WC gives 2H-SiC (ε_[0001] = -1%, uniaxial) (remark: without LO-TO splitting) a top optical phonon of 840 cm-1. Measurements on unstrained SiC (3-layer polytype, F-43m) find a highest zone-centre phonon of 795 cm⁻¹ (Raman). MACE-MPA-0 (machine-learned potential) gives ordered Ta$_5$Ge$_{1.5}$Si$_{1.5}$ (Fmm2, #42) (ε_[100] = +1.6%, uniaxial) an energy relative to the unstrained cell of 3.940 meV/atom and a uniaxial stress, positive in tension of 4.829 GPa. PBE gives hcp Cu a lowest optical phonon at the zone centre (negative if imaginary) of 107.9 cm⁻¹. r2SCAN+D3(BJ) predicts that Sn$_2$HfS$_5$Se (P3m1, #156) has an energy of formation of -0.99 eV/atom.